Calculated properties

Task: estimate the SevenNet-l3i5 (machine-learned potential) result for tetragonal intermetallic IrNiCu4 (P4/mmm).
Answer: E_form 0.07 eV atom⁻¹

Q: What does DFT-r2SCAN give for neutral H in an interstitial position (H_i) in monoclinic RuK2F2Cl4 (C2/m) (36-atom cell, from the pure elements)?
A: The formation energy E_f is 2.26 eV.

Q: What does DFT-PBEsol give for Rh substituting for Si (4-fold site) in BaSi4O9 (P-6c2) (1 in 8)?
A: The ΔE_sub is 8.35 eV.

Q: What does DFT-r2SCAN give for the (100) facet of tetragonal Na4InBr5 (sodium indium bromide) (I4/m) (19.2 Å film)?
A: The ionization energy is 4.35 eV.

Task: estimate the HISS result for the (110) surface of Zr3Ag5 (P4/mmm) (9.4 Å film).
Answer: electronic density of states near the Fermi level (within about 0.2 eV) 0.425 states/eV per atom

Task: estimate the DFT-r2SCAN result for tetragonal intermetallic Zr4MoIn3 (P4/mmm).
Answer: electronic density of states near the Fermi level (within about 0.4 eV) 0.606 states/eV per atom

Task: estimate the DFT-HSE06 result for the (11-20) wurtzite CuH surface (8.5 Å film).
Answer: ionization energy 5.24 eV

Q: What does DFT-HSE06 give for the (100) orthorhombic Zn2MgS2Te surface (Imm2) (10.0 Å film)?
A: The E_vac − E_CBM is 3.16 eV.

Q: What does DFT-PBEsol give for the (010) facet of orthorhombic MgHg2S3 (magnesium mercury sulfide) (Imm2) (6.1 Å film)?
A: The ionization energy is 6.03 eV.

Task: estimate the r2SCAN+D3(BJ) result for a sheet of Mo2Se3Te (C2/m) (2 layers).
Answer: hole effective mass m_h* harmonically averaged over directions 1.115 m_0

Q: What does SG4 give for the (11-20) surface of KAcSeTe (R3m) (7.0 Å film)?
A: The ionization energy is 3.95 eV.

Q: What does DFT-r2SCAN give for a neutral O vacancy (4-fold site) in BaCoSe2O8 (R-3) (36-atom cell, from the pure elements)?
A: The formation energy E_f is 1.45 eV.

Task: estimate the DFT-PBEsol result for Ag at the Ni position (Ag_Ni) (next to 9 Ni and 3 Si) in hexagonal Ni5Si (nickel silicide) (P-62m) (1 in 30).
Answer: ΔE_sub 1.51 eV

Q: What does optPBE-vdW give for a neutral Sn-site vacancy (V_Sn) in tetragonal intermetallic Ti2ZnSn (P4/mmm) (32-atom cell)?
A: The electronic density of states near the Fermi level (within about 0.4 eV) is 0.942 states/eV per atom.

Q: What does PBEsol+DMFT give for tetragonal intermetallic NbSn2 (I4/mmm)?
A: The max. long-lived d moment (PM state) is 0.110 μB, the max. d-shell μ_inst is 1.780 μB and the quasi-particle mass in units of the bare band mass is 1.112.

Task: estimate the r2SCAN+SOC result for monoclinic Hf10MoGe5 (hafnium molybdenum germanide) (Pm) (middle pair).
Answer: electronic density of states near the Fermi level (within about 0.4 eV) 0.627 states/eV per atom

Task: estimate the DFT-HSE06 result for the (110) orthorhombic intermetallic Zr3Ga5 surface (Cmcm) (11.0 Å film).
Answer: calculated energy band gap 0.00 eV

Q: What does MACE-MPA-0 (machine-learned potential) give for tetragonal TiCaO3 perovskite?
A: The V/N is 11.5 Å³/atom.
In the lab, it shows a volume of 11.76 Å³/atom (298 K, diffraction).

Q: What does DFT-PBEsol give for the (11-20) facet of trigonal TaTi2O6 (tantalum titanium oxide) (P-31m) (9.9 Å film)?
A: The electronic density of states near the Fermi level (within about 0.2 eV) is 0.355 states/eV per atom, the spin polarization ratio near the Fermi energy is 53.91 % and the largest local spin magnetic moment μ_spin is 0.517 μB.

Task: estimate the DFT-PBEsol result for Si at the In position (Si_In) (next to 12 Cu, 3 In and 1 Mg) in trigonal intermetallic MgCu8In3 (P3m1) (1 in 9).
Answer: electronic density of states near the Fermi level (within about 0.4 eV) 0.249 states/eV per atom

Q: What does DFT-HSE06 give for Ca4Mg2As2BiSb (Cm)?
A: The D_calc is 4.022 g/cm3, the mean nearest-neighbour distance is 2.831 Å, the unit cell dimension a is 16.61 Å, the b is 4.433 Å, the unit-cell parameter c is 7.734 Å and the β angle of the conventional unit cell is 90.26 °.

Q: What does DFT-PBEsol give for pyrite-type PtP2?
A: The calculated widest DOS gap near the Fermi level E_F is 1.178 eV and the calculated electronic gap between occupied and empty levels is 1.178 eV.

Q: What does r2SCAN+rVV10 give for the (11-20) rhombohedral intermetallic Co5Pd3 surface (R3m) (5.2 Å film)?
A: The work function φ is 4.57 eV.

Task: estimate the DFT-PBEsol result for the (010) surface of V3C (Cmcm) (12.6 Å film).
Answer: work function φ 4.39 eV

Task: estimate the optB88-vdW result for a (100)-oriented slab of VRhAs (vanadium rhodium arsenide) (about 12 Å thick, with Bi for the outermost As) (remark: doubtful).
Answer: magnetization M 0.10 μB/atom

Q: What does DFT-HSE06 give for tetragonal intermetallic HfZn8 (I4/mmm)?
A: The electronic density of states near the Fermi level (within about 0.4 eV) is 0.302 states/eV per atom.

Q: What does DFT-r2SCAN give for Be at the Zn position (Be_Zn) in LiNbO3-type TiZnO3 (1 in 8)?
A: The ΔE_sub is -1.54 eV.

Task: estimate the TASK result for the (100) surface of Al3PAs2 (I-4m2) (7.9 Å film).
Answer: calculated direct band gap 2.483 eV

Q: What does DFT-PBEsol give for the (100) facet of tetragonal TaMoO4 (tantalum molybdenum oxide) (I41md) (10.3 Å film) (remark: doubtful: the cell isn't fully relaxed)?
A: The surface energy γ is 1.36 J/m².

Q: What does PBEsol+SOC give for TaFeB (P-62m)?
A: The electronic density of states near the Fermi level (within about 0.2 eV) is 0.623 states/eV per atom.

Task: estimate the r2SCAN+D3(BJ) result for an ultrathin sheet of monoclinic Sn3GeSSe7 (Cm) (2 layers) (remark: doubtful).
Answer: E_vac − E_CBM 5.45 eV

Task: estimate the PET-OMAD-S (machine-learned potential) result for trigonal SrMgPt2Si2 (strontium magnesium platinum silicide) (P-3m1).
Answer: arithmetic mean of the Voigt and Reuss shear moduli 46.06 GPa, modulus of elasticity (Hill average) 118.5 GPa, single-crystal elastic constant C11 199.0 GPa, single-crystal elastic constant C12 81.35 GPa, single-crystal elastic constant C13 50.20 GPa and single-crystal elastic constant C33 115.3 GPa